crystal; symmetry; case; functional; remark; result; measured
Ga4TeSe2S; P3m1, No. 156; -; PET-MAD-S 1.6+D3(BJ) (machine-learned potential); without LO-TO splitting; highest zone-center phonon frequency 325 cm-1; -
V2Mo2Se3Te5; P3m1, No. 156; -; rev-vdW-DF2; -; volume 23.2 Å³/atom; -
MgZn2O3; Imm2, No. 44; uniaxial [001] strain of +1.2%; GGA-PBEsol; -; static dielectric constant 8.2; -
B3N2P; Cm, No. 8; uniaxial [010] strain of +1.2%; GGA-PBEsol; -; volume 7.7 Å³/atom; -
NbSiC2; P63mc, No. 186; -; TPSS; -; density of states within about 0.2 eV of the Fermi level 0.449 states/eV per atom; -
SnGe; I-4m2, No. 119; under 4 GPa pressure; PBEsol+SOC; -; volume 21.5 Å³/atom; -
CsO; Immm; +2% biaxial strain in the (100) plane, other dimensions held; GGA-PBEsol; -; "mean distance to the nearest neighbour 2.211 Å; shortest distance from Cs to its first shell of neighbours 2.927 Å; longest distance from Cs to its first shell of neighbours 3.167 Å"; -
InAl3P2As2; Pmm2, No. 25; (010) biaxial strain, ε_∥ = +3%, ε_⊥ = 0; MACE-MPA-0 (machine-learned potential); -; "energy relative to the unstrained cell 23.26 meV/atom; mean in-plane stress, positive in tension 4.982 GPa"; -
InGaN2; P3m1, No. 156; -; revPBE; -; volume 14.4 Å³/atom; -
YGaAl4N6; Cm; -; GGA-PBEsol; -; "density 4.148 g/cm³; mean distance to the nearest neighbour 1.919 Å; lattice constant a 11.77 Å; lattice constant b 3.225 Å; lattice constant c 7.607 Å; β of the conventional cell 103.5 °"; -
WMoS4; P-3m1, No. 164; -; PET-MAD-S 1.6+D3(BJ) (machine-learned potential); -; volume 17.9 Å³/atom; -
SiC3; R3m, No. 160; (0001) biaxial strain, ε = +0.75%; mBJ; -; calculated smallest direct gap 4.013 eV; -
Ba6In5N; R-3c; -3.6% biaxial strain in the (11-20) plane; PET-OMat-S (machine-learned potential); -; volume 35.7 Å³/atom; unstrained Ba6In5N (R-3c): volume = 35.98 Å³/atom (293 K, diffraction)
BaSrTi2O6; Cm, No. 8; (001) biaxial strain, ε_∥ = +2%, ε_⊥ = 0; GGA-PBEsol; -; "mean distance to the nearest neighbour 2.042 Å; shortest distance from Sr to its first shell of neighbours 2.630 Å; longest distance from Sr to its first shell of neighbours 3.060 Å"; -
LaIr3; R-3m; +0.8% biaxial strain in the (0001) plane; GGA-PBE; doubtful: the average over energy may be far from the value at the Fermi level itself, and can even change the other way; density of states within about 0.4 eV of the Fermi level 0.873 states/eV per atom; -
RuCo2PtSi8; Pmmm, No. 47; -; LDA; doubtful: it includes the strain energy of another functional's geometry; formation energy -0.51 eV/atom; -